Computed values

Zn2Be3Te5 (I-4m2)
functional: PBEsol
V/N: 24.3 Å³/atom

Sr2PtTeO6 (C2/m)
functional: r2SCAN
V/N: 13.9 Å³/atom

YPt2Pd (P4/mmm)
functional: LDA
V/N: 16.3 Å³/atom

ZrNi2Si2 (I4/mmm)
functional: r²SCAN+rVV10
V/N: 13.5 Å³/atom
lab value: volume = 13.61 Å³/atom (diffraction)

LiMg3Zn6Al2 (R3m)
functional: PBEsol
V/N: 16.3 Å³/atom

In2AsP (P4/mmm)
functional: r2SCAN
V/N: 21.9 Å³/atom

Ga4C3 (R-3m), -1.6% biaxial strain in the (0001) plane
functional: r2SCAN
V/N: 12.0 Å³/atom

Sc4Si3 (I-43d)
functional: HSE06
V/N: 19.5 Å³/atom

Sr2MgP2 (Cmc21)
functional: PBEsol
V/N: 26.1 Å³/atom

SrPtO3 (Imma), +1% isotropic strain within the (100) plane
functional: MACE-MPA-0 (machine-learned potential)
V/N: 13.3 Å³/atom

Y4MnFeZn2C2 (I4/mmm)
functional: HSEsol
remark: doubtful
V/N: 19.0 Å³/atom

Hg5S2Se3 (I-4m2)
functional: Stillinger-Weber (force field)
V/N: 26.9 Å³/atom

Zn6SeSTe4 (I222), -0.8% biaxial strain in the (010) plane
functional: PET-OMat-S+D3(BJ) (machine-learned potential)
V/N: 22.9 Å³/atom

Ag2CdGeS3Se (Cm)
functional: SevenNet-0 (machine-learned potential)
V/N: 24.6 Å³/atom

VTiCN (R3m), at a pressure of 7.5 GPa
functional: LDA
V/N: 8.7 Å³/atom

layered LiRhO2 (R-3m)
functional: PET-OMat-S (machine-learned potential)
V/N: 9.7 Å³/atom

magnetite (Fe3O4), at a pressure of 20 GPa
functional: HSE06
V/N: 9.9 Å³/atom
lab value: Fe3O4 (Fd-3m) at ambient pressure: volume = 10.57 Å³/atom (diffraction)

GaAlP2 (P21/m)
functional: PET-OMAD-S (machine-learned potential)
V/N: 20.5 Å³/atom

Zn3V2O8 (P-1)
functional: CHGNet 0.3.0 (machine-learned potential)
V/N: 13.2 Å³/atom

CaSnS2 (P4/mmm)
functional: B3LYP
V/N: 25.1 Å³/atom

Ti2Ru3RhAl2 (P4/mmm)
functional: PET-OMAD-S (machine-learned potential)
V/N: 13.6 Å³/atom

In4Sb3Bi (P-43m)
functional: r2SCAN
V/N: 36.1 Å³/atom

Mg4TeSe3 (Pm-3m), +1% isotropic strain within the (111) plane
functional: mBEEF
V/N: 22.1 Å³/atom

Ga2AlSb3 (P3m1)
functional: r2SCAN
V/N: 29.0 Å³/atom